Computed values

HSE06@PBE run on B3As2Sb (P3m1, #156), [0001] axis strained uniaxially by -0.8% finished: computed band gap = 1.3 eV
HSE06@PBE run on hafnium silicate (Cmmm, #65), +2.4% (100) biaxial strain finished: computed band gap = 3.8 eV; vs experimental value: unstrained HfSiO4 (amorphous): band gap 6.0 eV
DFT-PBE run on Ta2NbC3 (Pmc2_1, #26) finished: computed band gap = 0.0 eV
DFT-HSE06 run on ZnHfO3 (R3c, #161) finished: computed band gap = 5.4 eV
DFT-HSE06 run on Sn2LaTaO6 (C2/m, #12) finished: computed band gap = 2.5 eV
DFT-r2SCAN run on Hf2Zr3CN4 (R-3m, #166), under biaxial strain of +1% in the (0001) plane, other dimensions fixed finished: computed band gap = 0.0 eV
DFT (LDA) run on tin monosulfide, 2D sheet, uniaxially strained by +1.6% along a shortest lattice vector (remark: doubtful: the k-points may have missed a band edge, or a crossing of bands) finished: computed band gap = 1.2 eV
r2SCAN+rVV10 run on HfTi2MoO8 (Imm2, #44) finished: computed band gap = 0.0 eV
PW91 run on rhombohedral GeSe (R3m), +2% biaxial strain in the (0001) plane, other dimensions held finished: computed band gap = 0.4 eV; vs experimental value: unstrained GeSe (orthorhombic, Pnma): band gap 1.16 eV
DFT-PBE run on α-Si3N4 (P31c), -2.4% biaxial strain in the (10-10) plane, other dimensions held finished: computed band gap = 4.5 eV; vs experimental value: unstrained Si3N4 (P31c): optical gap 5.6 eV (powder, diffuse reflectance edge)
DFT-PBE run on Co4SnP (P-6m2), at 8 GPa finished: computed band gap = 0.0 eV
HSE06@PBE run on Mg2TlAlCl8 (Cmmm, #65) finished: computed band gap = 4.3 eV
HSEsol run on BaPbTiO4 (I4mm) finished: computed band gap = 2.7 eV
GW (G0W0 from PBE) run on SrMg2N2 (P4mm, #99), [100] axis strained uniaxially by -1.5% finished: computed band gap = 1.9 eV
WC run on TaNbN2 (P-6m2), P-6m2 order with 25% unlike pairs finished: computed band gap = 0.0 eV
HSE06+D3(BJ) run on Ag2ClBr (P4/mmm) finished: computed band gap = 1.4 eV
HSEsol run on HfSnO4 (P-4m2, #115) finished: computed band gap = 3.0 eV
HSE06@PBE run on Ba2WO5 (Pnma, #62), using the Sr2WO5 cell parameters finished: computed band gap = 4.5 eV; vs experimental value: unstrained Ba2WO5 (Pnma): band gap 3.9 eV (powder, UV-vis diffuse reflectance)
GW (G0W0 from PBE) run on Ga2AlAs2Sb (Cm, #8), [001] axis strained uniaxially by -2.25% finished: computed band gap = 1.1 eV
HSE06@PBE run on Ge3SiO8 (R-3, #148), under biaxial strain of -3% in the (10-10) plane, other dimensions fixed finished: computed band gap = 4.4 eV
PBE+D3(BJ) run on Mo3SnS4Se4 (Pmm2, #25), -1.5% (010) biaxial strain finished: computed band gap = 0.0 eV
GW (G0W0 from PBE) run on LaScSi2O7 (C2, #5) finished: computed band gap = 7.5 eV
HSEsol run on Zn4SnSiO8 (F-43m) finished: computed band gap = 3.2 eV
DFT-HSE06 run on Sr3HfTi2O9 (P-3m1, #164), -3% (0001) biaxial strain finished: computed band gap = 3.7 eV
vdW-DF2 run on NbW3S7Se (Cm, #8) finished: computed band gap = 0.0 eV
DFT-PBE run on TaNb2N3 (I4/mmm, #139) finished: computed band gap = 0.0 eV
HSE06@PBE run on NaYZr2O6 (Amm2, #38), under an applied pressure of 6 GPa finished: computed band gap = 5.0 eV
r2SCANh run on dysprosium tantalate (P2/c, #13) (remark: not the ground state) finished: computed band gap = 4.0 eV
DFT-PBEsol run on Ge3Si (P3m1) finished: computed band gap = 0.2 eV
LAK run on PbTiO2Se (P4/mmm, #123), using the PbTiO2S cell parameters (remark: doubtful: so small a gap may close between the k-points) finished: computed band gap = 0.0 eV
HSE06@PBE run on cubic perovskite CaHfO3 (Pm-3m) finished: computed band gap = 5.4 eV
PBE+D2 run on AlB3N4 (Imm2, #44), under an applied pressure of 2 GPa finished: computed band gap = 2.0 eV